{"compound": "cubic perovskite KNbO3", "system": "+2.25% equibiaxial strain in (001)", "experiment": "unstrained KNbO3 (P4mm): volume 12.98 Å³/atom (diffraction)", "method": "DFT (PBEsol)", "volume [Å³/atom]": 13}
{"compound": "TaSbS5", "space_group": "I4mm", "method": "DFT (PBEsol)", "volume [Å³/atom]": 33}
{"compound": "FePtNi6", "space_group": "P4/mmm", "system": "+3% [110] uniaxial strain", "method": "MACE-MPA-0 (machine-learned potential)", "volume [Å³/atom]": 12}
{"compound": "Ca2InVO6", "space_group": "P2_1/c", "method": "CHGNet 0.3.0 (machine-learned potential)", "volume [Å³/atom]": 12}
{"compound": "L12 AuCu3", "space_group": "Pm-3m", "system": "at 8 GPa", "experiment": "AuCu3 (Pm-3m) at ambient pressure: volume 13.08 Å³/atom (diffraction)", "method": "DFT (r2SCAN)", "volume [Å³/atom]": 12}
{"compound": "Hg3Zn5S8", "space_group": "P3m1", "method": "Stillinger-Weber (force field)", "volume [Å³/atom]": 22}
{"compound": "Pt3Pd2Ni3Si4", "space_group": "Pm", "method": "MACE-MPA-0 (machine-learned potential)", "volume [Å³/atom]": 13}
{"compound": "LiF", "space_group": "F-43m", "system": "at 6 GPa", "experiment": "LiF (Fm-3m) at ambient pressure: volume 8.17 Å³/atom (diffraction)", "method": "DFT (PBEsol)", "volume [Å³/atom]": 9}
{"compound": "Cd4AlVO8", "space_group": "P2/m", "method": "RPBE", "volume [Å³/atom]": 12}
{"compound": "HfMoO5", "space_group": "Pm", "system": "-1.5% equibiaxial strain in (001)", "method": "DFT (PBEsol)", "volume [Å³/atom]": 13}
{"compound": "cubic BaSi2", "experiment": "BaSi2 (P-3m1): volume 25.20 Å³/atom (diffraction)", "method": "DFT (PBEsol)", "volume [Å³/atom]": 25}
{"compound": "WSe3", "space_group": "P4/nmm", "method": "PET-MAD-S 1.6 (machine-learned potential)", "volume [Å³/atom]": 32}
{"compound": "alpha-Al", "experiment": "volume 16.60 Å³/atom (diffraction)", "method": "DFT (PBE)", "volume [Å³/atom]": 16}
{"compound": "H2CdGeO4", "space_group": "Pm", "system": "-1% biaxial strain in the (001) plane", "method": "DFT (PBEsol)", "volume [Å³/atom]": 9}
{"compound": "Sn3SiC4", "space_group": "P-43m", "system": "+1% equibiaxial strain in (001)", "method": "PET-OMat-S (machine-learned potential)", "volume [Å³/atom]": 15}
{"compound": "Ba6AgIn", "space_group": "P-6m2", "system": "at 1.5 GPa", "method": "MACE-MPA-0 (machine-learned potential)", "volume [Å³/atom]": 41}